Calculated properties

revTPSS predicts that WCrO6 (P4/nmm) (at 10 GPa) has an electronic DOS in a window of about ±0.4 eV centered on the Fermi energy of 0.133 states/eV per atom. r²SCAN gives CsCl-type AgSc a mean atomic volume of 20.0 Å³ per atom. Experiment gives it a volume of 19.86 Å³/atom (diffraction). HSE predicts that tetragonal MgCo2AsP (I4mm) has an electronic DOS in a window of about ±0.2 eV centered on the Fermi energy of 0.395 states/eV per atom. PET-MAD-S 1.6 (machine-learned potential) gives triclinic Ag2CdSnS2Se2 (P1) a v_t (polycrystal) of 1.303 km s⁻¹ and a Debye temperature (elastic) of 146.2 K. GGA-PBEsol gives VWCN (P3m1) (+1.6% uniaxial strain along [1-100]) an electronic DOS in a window of about ±0.2 eV centered on the Fermi energy of 0.546 states/eV per atom, a total energy per atom referenced to zero strain of 3.034 meV per atom and a longitudinal stress in uniaxial tension (+) or compression (−) of 6.233 GPa. r2SCAN+D3(BJ) predicts that Bi2OTe2 (P4/nmm) (at 2 GPa) has an electron effective mass m* of 0.21 m_0. r²SCAN predicts that MnTiVO4 (Cm) has a spin polarization ratio near the Fermi energy of -18.20 % and a maximum spin magnetic moment on a single atom of 4.359 μB. r2SCAN+D3(BJ) predicts that orthorhombic C5H7I2N5 (Pnma) has an electron effective mass m* of 2.84 m_0. r²SCAN predicts that monoclinic MoWGe2Si2 (C2/m) (at 2.5 GPa) has an electronic DOS in a window of about ±0.2 eV centered on the Fermi energy of 0.089 states/eV per atom. HSE gives trigonal TiRuBr6 (P-31m) (under biaxial strain of +1% in the (0001) plane, other dimensions fixed) a calculated lowest direct band-gap energy E_dir of 1.581 eV. HSE06+D3 gives rhombohedral BiZnPTe (R-3m) (under biaxial strain of +1% in the (0001) plane) a calculated energy band gap of 0.94 eV. N12 predicts that tetragonal La2Ir4GeSi3 (P-4m2) (under biaxial strain of -3.6% in the (001) plane) has an electronic DOS in a window of about ±0.2 eV centered on the Fermi energy of 0.631 states/eV per atom, a total energy per atom referenced to zero strain of 40.63 meV per atom and a mean biaxial stress (tension positive) of -10.65 GPa.